First-principles data

DFT (LDA) run on Ni2La (Fd-3m), cell parameters taken from ZrNi2 finished: calculated bandgap = 0.00 eV; vs expt.: unstrained Ni2La (phase not stated): band gap = 0 eV (a metal, no gap)
PET-OMat-S (machine-learned potential) run on Sn4SeTe3 (P4/mmm), biaxial ε∥ = -1.5%, (001) plane finished: atomic volume = 30.8 Å³ per atom
DFT-PBEsol run on Y2Sc3N5 (I4/mmm) (remark: without LO-TO splitting) finished: highest optical phonon frequency at Γ = 629 cm^-1
DFT-PBE run on SnZrSe4, 2D slab, in-plane uniaxial ε = +1.2%, ⊥ shortest lattice translation finished: work function Φ = 5.90 eV
DFT-PBEsol run on La2ZnTiO6 (lanthanum zinc titanate) (Fm-3m) finished: calculated bandgap = 2.34 eV; vs expt.: La2ZnTiO6 (P21/c): band gap = 3.9 eV (powder, diffuse reflectance)
DFT-PBE run on Mn2GaAl2Si (P4mm) finished: density ρ = 4.995 g/cc, mean nearest-neighbour (NN) spacing = 2.496 Å, unit-cell parameter a = 3.818 Å, unit-cell edge length c = 5.968 Å, mean Si-site bond distance (CN = 9) = 2.580 Å
DFT-PBEsol run on WN (tungsten mononitride) (P6_3mc), biaxial ε∥ = -2.4%, (10-10) plane finished: atomic volume = 11.4 Å³ per atom; vs expt.: unstrained WN (P-6m2): volume = 10.23 Å³/atom (diffraction)
MACE-MPA-0 (machine-learned potential) run on CsCl-type PdHf finished: Voigt–Reuss–Hill shear modulus = 33.21 GPa, isotropic Young's modulus in the Voigt–Reuss–Hill (VRH) scheme = 92.18 GPa, elastic constant C11 = 163.1 GPa, elastic constant C12 = 124.2 GPa, elastic constant C44 = 47.51 GPa, Poisson's ratio (Voigt–Reuss–Hill average) = 0.388
DFT-PBE run on ZnO (P42/mnm), -1% uniaxial strain along [001] finished: unit-cell parameter a = 5.647 Å, unit-cell edge length c = 3.254 Å, density ρ = 5.209 g/cc, mean nearest-neighbour (NN) spacing = 1.969 Å, d_min(Zn–first shell) = 1.969 Å, maximum distance from Zn to its first-shell neighbors = 2.039 Å; vs expt.: unstrained ZnO (zincite, P63mc): density = 5.6 g/cm³
DFT (LDA) run on MnI2 (manganese iodide) (C2/m), +3.6% axial strain along [010] at fixed cross-section (remark: doubtful) finished: hole effective mass (harmonic mean over directions) = 0.708 m_0
DFT-PBEsol run on CdCa2H6 (I4/mmm) finished: atomic volume = 10.9 Å³ per atom
DFT-r2SCAN run on AlTi3HfN3 (P-6m2) finished: unit-cell parameter a = 3.050 Å, unit-cell edge length c = 23.67 Å, density ρ = 6.814 g/cc, mean nearest-neighbour (NN) spacing = 2.215 Å
MACE-MPA-0+D3(BJ) (machine-learned potential) run on As2Se3 (arsenic selenide), 2D slab, in-plane uniaxial ε = -1.2%, ⊥ shortest lattice translation finished: strain energy = 0.271 meV/atom, in-plane uniaxial stress (+ tensile, − compressive) = -0.200 N/m
DFT-r2SCAN run on delta-molybdenum mononitride (P6_3mc), +1% biaxial strain in (0001), no Poisson relaxation finished: density of states within about 0.4 eV of the Fermi energy = 0.382 states/eV per atom
PET-OMat-S (machine-learned potential) run on Nb2TaVN4 (P-6m2), P-6m2 chemical order, 9% hetero-pairs finished: speed of sound (shear waves, polycrystal) = 4.729 km/s, Debye temperature derived from elastic moduli = 712.5 K
DFT-PBE run on Bi5SbAs6 (Cm) finished: atomic volume = 29.1 Å³ per atom